## tetragonal P2Zn3
MACE-MPA-0 (a learned potential that was trained on PBE), at its own relaxed structure and not DFT's results
formation energy: -0.2 eV per atom
observed: formation enthalpy -160 kJ/mol (298 K, thermochemical tables)

## BiVO2(SeO3)2 in P21/c, on the r2SCAN structure
r2SCAN with its own U and V results
calculated band gap: 3.7 eV

## NiSc in Pm-3m
PBE0 results
formation energy: -0.5 eV per atom
observed: formation enthalpy -89.4 kJ/mol (powder, direct synthesis calorimetry)

## BaCuFS in P4/nmm, at the r2SCAN geometry
DD-r2SCANH with spin-orbit coupling results
calculated least direct gap: 3.30 eV
observed: band gap 3.2 eV (298 K, bulk sample, undoped)

## BiClTe in P63mc, at the r2SCAN+rVV10 geometry
HISS results
calculated least direct gap: 2.05 eV
observed: band gap 0.77 eV (an absorption edge that doping may raise slightly, at 5 K, by infrared transmission, on thin flakes)

## zincblende ClCu
BLYP results
remark: of the electrons alone, at long wavelengths
refractive index: 2.25
birefringence: 0.000
observed: refractive index 1.9 (at 10000 nm)

## rutile SnO2 in P42/mnm
r2SCAN results
highest phonon at Γ with LO-TO splitting: 764 cm⁻¹

## β-Na2S2
PBEsol results
volume: 22 Å³ per atom
observed: Na2S2 (R-3m): volume 26.23 Å³/atom (diffraction)

## Cs2SnI6 in Fm-3m
vdW-DF-cx results
formation energy: -0.9 eV per atom

## B12H10O24Zn in P21/c
LAK results
formation energy: -2.0 eV per atom

## C15 V2Zr
B3LYP results
remark: in its own antiferromagnetic order
net magnetic moment: 0.0 μB per atom

## BiClCu3O8Se2 francisite, at the r2SCAN+rVV10 geometry
r2SCAN+rVV10 with independent particles and r2SCAN+rVV10's gap results
remark: at long wavelengths
refractive index: 2.24
birefringence: 0.103

## N8Si5Sr2 in Pmn21
HSE06 results
volume: 12 Å³ per atom

## alpha-CaN2Si
r2SCANh results
calculated least direct gap: 4.75 eV
observed: optical gap 4.16 eV (orthorhombic, powder, diffuse reflection spectrum)

## LiO8V3 in P21/m
RPBE results
remark: without LO-TO splitting
highest zone-center phonon frequency: 1015 cm⁻¹

## inverse spinel CoFe2O4 in Imma
HSEsol results
calculated band gap: 1.8 eV